Computed values

When the (100) surface of Sc2In3 (P4/m) (10.6 Å film) is calculated with HISS, the calculated VBM–CBM gap is 0.0 eV. When a neutral Hf vacancy in HfCoNi4 (F-43m) (24-atom cell) is calculated with PBEsol+SOC, the electronic density of states near the Fermi level (within about 0.4 eV) is 1.416 states/eV per atom, the net μ_spin per cell is 12.07 μB, the maximum atom-resolved spin moment is 1.783 μB and the largest single-atom μ_orb (magnitude) is 0.153 μB. We ran DFT (LDA) on AgCuO₂ (I4₁22) and found that its electronic density of states near the Fermi level (within about 0.4 eV) is 0.512 states/eV per atom, its G_VRH is 11.50 GPa, its E_Hill is 33.68 GPa and its ν (Hill average) is 0.465. We ran MACE-MPA-0 (machine-learned potential) on a (10-10)-oriented Ge₂Mn₆P surface (P-62m) (16.4 Å thick film) and found that its surface energy is 1.6 J m⁻². When a (1 0 0)-oriented CuFSSr surface (P4/nmm) (9.7 Å thick film) is calculated with HISS (remark: doubtful: it includes the strain energy of another functional's geometry), the surface energy is 0.7 J m⁻². We ran MS-B86bl on a (11-20)-oriented ordered In₀.₂₅Al₀.₇₅As₀.₅Sb₀.₅ surface (P3m1) (8.5 Å thick film) and found that its conduction band minimum below the vacuum level is 3.6 eV. When a (1 1 0)-oriented rock-salt PoSr surface (11.9 Å thick film) is calculated with rev-vdW-DF2, the conduction band minimum below the vacuum level is 3.3 eV. We ran DFT (r2SCAN) on a neutral Ni vacancy in Ca₂NNiPt (P4/mmm) (supercell of 30 atoms) (remark: doubtful) and found that its electronic density of states near the Fermi level (within about 0.4 eV) is 0.218 states/eV per atom, its spin polarisation near the Fermi level is -5.95 %, its net μ_spin per cell is 2.01 μB and its maximum atom-resolved spin moment is 0.822 μB. We ran DFT (LDA) on a (0 1 0)-oriented ordered Ga₀.₂Al₀.₈As₀.₄Sb₀.₆ surface (Cm) (8.4 Å thick film) and found that its calculated minimum direct energy gap is 0.870 eV. We ran DFT-PBEsol on ordered ScPt₂Si₀.₅Ge₀.₅ (Amm2) and found that its electronic density of states near the Fermi level (within about 0.4 eV) is 0.303 states/eV per atom, its G_VRH is 72.19 GPa, its E_Hill is 191.7 GPa, its highest zone-center phonon frequency of the computed cell is 378.7 cm^-1, its mixing enthalpy with respect to Cmcm ScPt₂Si and Cmcm ScPt₂Ge is 2.876 meV/atom and its ν (Hill average) is 0.328. We ran hybrid DFT (HSE06) on Al₈As₂BiP₅ (Pm) and found that its calculated density is 3.401 g/cm³, its mean distance to the closest neighbouring atom is 2.405 Å, its length of lattice vector a is 7.973 Å, its b is 3.980 Å, its cell parameter along the c axis is 11.91 Å and its angle between the a and c axes of the conventional cell is 109.5 degrees. We ran hybrid DFT (HSE06) on the (010) surface of HgZn4S3Te2 (Cm) (6.1 Å film) and found that its surface energy is 0.3 J m⁻². We ran hybrid DFT (HSE06) on SnO2 (P63/mmc) and found that its volume is 28 Å³ per atom. In experiments on SnO2 (P42/mnm), the volume is 11.91 Å³/atom (diffraction). When a (0 1 0)-oriented La₃Sn₂Zn₂ surface (Immm) (9.0 Å thick film) is calculated with DFT-PBEsol, the electronic density of states near the Fermi level (within about 0.2 eV) is 1.008 states/eV per atom. When neutral Cd on the Zn site in Cd₂Hg₃S₆Zn (P3m1) (48-atom cell, chemical potentials of the pure elements) is calculated with r2SCAN+D4, the defect formation energy is 0.0 eV. When a (0 1 0)-oriented InPt₂Sn₃Sr₂ surface (Cm) (4.4 Å thick film) is calculated with DFT (r2SCAN), the calculated VBM–CBM gap is 0.0 eV.